Simulation summary

We ran DFT-PBE on PdCo4 in Cmcm (-1.5% uniaxial strain parallel to [100]) and found that its lattice constant a is 12.93 Å, its lattice constant b is 4.436 Å, its lattice constant c is 4.128 Å, its density is 9.597 g/cm³, its mean distance to the nearest neighbour is 2.432 Å and its shortest distance from Co to its first shell of neighbours is 2.398 Å.
When TiMo2NiSi4 in Pm (-3% uniaxial strain along [100]) is calculated with rev-vdW-DF2, the calculated band gap is 0.00 eV.
When c-BAs (+1.12% shear, axes [001] and [110]) is calculated with PET-OMat-S (machine-learned potential), the lowest optical phonon at the zone centre (negative if imaginary) is 682.2 cm⁻¹.
We ran PET-OMat-S (machine-learned potential) on Sn in Fm-3m and found that its volume is 28.0 Å³/atom. Measurements on Sn (I41/amd) find a volume of 27.05 Å³/atom (diffraction).
We ran revTPSS on Pt2Ir in Immm (+3% isotropic strain within the (001) plane) (remark: doubtful: the average over energy may be far from the value at the Fermi level itself, and can even change the other way) and found that its density of states within about 0.2 eV of the Fermi level is 1.736 states/eV per atom.
When Al8Te4Se3S in P3m1 (-1.2% biaxial strain in the (0001) plane) is calculated with r²SCAN+D3(BJ), the strain normal to the (0001) plane is 0.681 %.
We ran PET-OMat-S (machine-learned potential) on Cu3NiPt in R3m (+1% isotropic strain within the (0001) plane) and found that its volume is 12.8 Å³/atom.
We ran WC on MoO2 in Fd-3m and found that its density of states within about 0.4 eV of the Fermi level is 0.666 states/eV per atom.